First-principles data

Compound & Case & Method & Average volume per atom [A^3/atom] & experiment \\
\hline
inverse perovskite Sc$_3$InN & uniaxially strained by -3.6% along [110] & HISS & 17.1 & unstrained Sc3InN (Pm-3m): volume 17.60 Å³/atom (diffraction) \\